compound	space group	system	theory	remark	result	measured
tetrataenite (NiFe)	-	(110)-oriented surface, 8.9 Å slab	PBE	doubtful	spin polarization ratio near the Fermi energy -60.57 %	-
GeSb2Se4	R3m	sheet, 1 layer	PBE	doubtful	electron affinity (EA) 4.7 eV	-
α-germanium(II) selenide	-	2D sheet, layer count 3	rev-vdW-DF2	-	ionization potential (IP) 4.7 eV	GeSe (orthorhombic (GeS-type, Pnma)): ionisation energy 5.47 eV (photoemission)
Nb2C	-	(10-10) film, about 8 Å thick, with Ta for the outermost Nb	RPBE	-	DOS near EF (about ±0.2 eV) 0.928 states/eV per atom	-
ordered W0.6Mo0.4	C2/m, #12	(110)-oriented surface, 8.4 Å slab	PBE+rVV10L	-	DOS near EF (about ±0.2 eV) 0.744 states/eV per atom	-
rhombohedral moly disulfide	-	2D sheet, thickness 1 layer	r2SCAN	-	ionization potential (IP) 6.1 eV	MoS2 (2H monolayer, P63/mmc): ionisation energy 6.02 eV (monolayer, UPS)
BaClBr	P4/nmm, #129	(100)-oriented surface, 7.4 Å slab	SCAN	-	electron affinity (EA) 2.2 eV	-
SnPtS4	P2/m, #10	-	GLLB-SC	-	calculated minimum direct band gap 1.504 eV	-
Pt2CdSn	P-6m2	(11-20) surface, 8.3 Å film	PBE	-	average nearest-neighbor distance 2.709 Å; geometric slab thickness excluding atomic radii 6.160 Å; minimum interatomic distance 2.677 Å	-
Ti6GaAl5	C2/m, #12	(001)-oriented surface, 5.9 Å slab	PBEsol	-	DOS near EF (about ±0.2 eV) 1.260 states/eV per atom	-
AgMg2GaSe2S2	Pmn21, #31	-	PET-MAD-S 1.6 (machine-learned potential)	-	atomic volume 24 Å^3/atom	-
TiVSi4	F222, #22	(110)-oriented surface, 4.0 Å slab	PBE	doubtful: it includes the strain energy of another functional's geometry	surface formation energy 1.8 J m-2	-
ZnGeN2 (zinc germanium dinitride)	R3m, #160	C-for-N substitution (next to 1 Ge and 3 Zn), ε_biaxial = -0.8%, strain plane (0001) in the ordered-cell basis, doping level 1/14	PBE	doubtful: the moment doesn't fit the electron count, so bands are partly filled on this k-mesh	total magnetic moment per cell 0.677 μB; largest local spin magnetic moment μ_spin 0.130 μB	-
Hf2MnCo	P4/mmm	(110) surface, 6.6 Å film	LDA	doubtful	vacuum work function 4.1 eV	-
Sr2HfSnO6	C2/m, #12	F-for-O substitution (3-fold site), 16.7% F-doped	WC	-	calculated widest band gap in the vicinity of the Fermi level 1.917 eV; calculated energy of the lowest unoccupied state relative to the highest occupied state 0.000 eV	-
LaAuAl3	I4mm	-	PBEsol	-	atomic volume 21 Å^3/atom	-
AlScO3	C2/m, #12	-	PBE	-	electron effective mass 1.39 m_e	-
Li4CaMgSi2	R3m, #160	neutral vacant Li site (next to 4 Li, 3 Mg and 3 Si), calculated in a cell of 32 atoms	r2SCAN	-	DOS near EF (about ±0.4 eV) 0.166 states/eV per atom	-
zinc-blende tin monocarbide	-	(110)-oriented surface, 7.1-Å-thick slab passivated with hydrogen	HSE06+D3(BJ)	-	calculated minimum direct band gap 3.012 eV	-
SrLaGaO4 (strontium lanthanum gallate)	I4mm, #107	(100)-oriented surface, 9.6 Å slab	LAK	-	electron affinity (EA) 1.5 eV	-
ZrNi5	F-43m, #216	-	PBE	doubtful	DOS near EF (about ±0.4 eV) 1.166 states/eV per atom	-
ScNbSi2	Pmc21, #26	neutral interstitial Si, relative to the pure elements, supercell of 32 atoms	r2SCAN	doubtful: it includes the strain energy of another functional's geometry	formation energy E_f 3.9 eV	-
RhNiAl2	P4/mmm, #123	(110)-oriented surface, 8.3 Å slab	PBEsol	-	surface formation energy 1.8 J m-2	-
Ge2N2O	Cmc21, #36	(010)-oriented surface, 5.8 Å slab	PET-OMat-S (machine-learned potential)	-	surface formation energy 1.5 J m-2	-
TeO3	R-3c	(11-20) surface, 7.6 Å film	PBE	-	calculated Eg 0.4 eV	bulk TeO3 (VF3-type rhombohedral (phase I, beta-TeO3), R-3c): band gap 3.25 eV (powder)
Al3In3P4As2	Cm, #8	-	HSE06	-	calculated Eg 2.1 eV	-
ZrSnSe4	Imma, #74	(110)-oriented surface, 8.2 Å slab	PET-MAD-S 1.6 (machine-learned potential)	-	surface formation energy 0.4 J m-2	-
NaBiSSe	Pmn21, #31	-	PBE	-	atomic volume 25 Å^3/atom	-
ordered AgMg2GaSe3.5S0.5	Pm, #6	-	PET-MAD-S 1.6 (machine-learned potential)	-	speed of sound (shear waves, polycrystal) 2.021 km/s; elastic-constant Debye temperature TD 230.6 K	-
Mg3NiC4	Immm, #71	(010)-oriented surface, 6.5 Å slab	r2SCAN	-	DOS near EF (about ±0.2 eV) 0.442 states/eV per atom	-
Janus PtSSe	P3m1	sheet, 2 layers	LDA	doubtful	ionization potential (IP) 5.9 eV	-
LaLuAl2O6	Imm2, #44	-	MACE-MPA-0 (machine-learned potential)	doubtful: the cell and its end members may not have kept one structure	ΔH_mix relative to LaAlO3 (Imma) and LuAlO3 (Imma) 20.46 meV/atom	-